Computed values

Ga2SeS, free-standing 2D crystal, uniaxially strained by -1% along a shortest lattice vector | revTPSS | me*: 0.20 m₀
Zn2SSe [P3m1, No. 156], +0.5% isotropic strain within the (0001) plane | PBE+U | me*: 0.15 m₀
HfTi3N4Cl4 [Cmm2, No. 35] | LDA | me*: 0.40 m₀
cubic AlAs, -2.4% uniaxial deformation along [001] | PBE+D3(BJ) | me*: 0.45 m₀; vs experiment: unstrained AlAs (F-43m): electron mass 0.71 m_e (low temperature)
Sn3Ge3N8 [Pm, No. 6] | mBJ | me*: 0.24 m₀
K4CdP2 [R-3m, No. 166], uniaxial ε_[11-20] = +1.6%, ε⊥ = 0 | MS2 | me*: 0.29 m₀
Ag2BeSiO4 [Pc] | PBEsol | me*: 0.43 m₀
WMo3S7Se [P3m1], -1% biaxial strain in the (0001) plane | PBEsol | me*: 0.60 m₀
Pb2ZrSnO6 [I4/m, No. 87] | r²SCAN | me*: 0.32 m₀
Sr2HgB2O6 [R-3m, No. 166] | mBJ | me*: 0.49 m₀
HgInGaTe4 [I-4, No. 82] | PBEsol | me*: 0.07 m₀
YInN2 [P-4m2, No. 115] | r²SCAN | me*: 0.23 m₀
HgZnSe2 [P3m1, No. 156] | TASK | me*: 0.10 m₀
scheelite-type HfGeO4, uniaxial ε_[100] = -1.5%, ε⊥ = 0 | RPBE (remark: doubtful) | me*: 0.72 m₀
PtSe2, free-standing 2D crystal, uniaxial strain of -0.5% in the sheet plane, transverse to the shortest primitive vector | LDA (VWN) (remark: doubtful) | me*: 0.28 m₀
In2SbCl, free-standing 2D crystal | vdW-DF-C09 | me*: 0.28 m₀
SnCdO2 [P4mm, No. 99] | PBEsol | me*: 0.36 m₀
Sc2AlN3 [Immm, No. 71], lattice parameters set to Sc2GaN3 values | PBEsol (remark: doubtful) | me*: 0.33 m₀
Cu2Se [Pn-3m, No. 224] | LDA | me*: 0.24 m₀
GaAl3P3As [R3m, No. 160], +2% uniaxial deformation along [0001] | PBEsol | me*: 0.33 m₀
Mg2PCl [P-6m2, No. 187] | PBEsol | me*: 0.28 m₀
zinc blende CdSe [F-43m, No. 216], +2% isotropic strain within the (001) plane | PBE | me*: 0.05 m₀; vs experiment: CdSe (F-43m): electron mass 0.119 m_e (film, doped, 10.5 nm, 4.2 K, cyclotron resonance)
Ba3Zr2SnO9 [P4/mmm, No. 123] | vdW-DF2 | me*: 0.40 m₀
příbramite (CuSbSe2), (001) in-plane biaxial strain of +3%, no out-of-plane cell relaxation | GLLB-SC | me*: 0.37 m₀